lanthanum lutetium oxide (space group P3m1), uniaxial strain ε = -1.6% along [0001] by SevenNet-l3i5+D3(BJ) (machine-learned potential) -> average volume per atom 14.3 Å3/atom
NbW2MoS8 (space group P3m1) by PBE+D3(BJ) -> average volume per atom 17.6 Å3/atom
LaCo2Ge2 (space group I4/mmm) by DFT (PBE) -> average volume per atom 17.3 Å3/atom
In2AlAs2Sb (space group Imm2) by PET-OMat-S (machine-learned potential) -> average volume per atom 29.7 Å3/atom
ordered CoPdGe0.5Si1.5 (space group Pm) by MACE-MPA-0 (machine-learned potential) -> average volume per atom 13.5 Å3/atom
W2Ni (space group Fm-3m) by r2SCAN meta-GGA -> average volume per atom 15.8 Å3/atom
TiIn2 (space group I4/mmm) by r2SCAN meta-GGA -> average volume per atom 21.1 Å3/atom
fluorite-type Al2Cu, relaxed from Fm-3m by DFT (PBEsol) -> average volume per atom 15.7 Å3/atom; vs expt.: Al2Cu (I4/mcm): volume 14.96 Å³/atom (diffraction)
InGaSe3 (space group P6_3/mmc) by DFT (PBE) -> average volume per atom 25.9 Å3/atom
TaNb3Se8 (space group P2/m) by SevenNet-l3i5 (machine-learned potential) -> average volume per atom 22.5 Å3/atom
MgPb2S2Se (space group Immm), -2.4% (001) biaxial strain by PET-MAD-S 1.6 (machine-learned potential) -> average volume per atom 23.8 Å3/atom
Au (space group Fm-3m) by RPBE -> average volume per atom 18.8 Å3/atom; vs expt.: volume 16.96 Å³/atom (diffraction)